Simulation summary

Crystal	Space group	Case	Method	Remark	Result	experiment
tetragonal Co2Pd5Sn	I4/mmm	-	DFT (PBEsol)	-	net spin moment 0.6 μB/atom	-
orthorhombic GaO4Ta	Pnc2	-	evGW0@r2SCAN	-	calculated band-gap energy 5.5 eV	GaO4Ta (P2/c): band gap = 4.61 eV (powder, diffuse reflectance)
monoclinic As2Ba4NPZn2	Pm	-0.5% biaxial strain in the (001) plane	r2SCAN50	doubtful: the step to a band edge, which was taken from another method's bands, may not hold here	calculated band-gap energy 3.3 eV	-
tetragonal GeO4Pb2	I4/mmm	at 16 GPa	DFT (r2SCAN)	-	volume 12 A^3/atom	-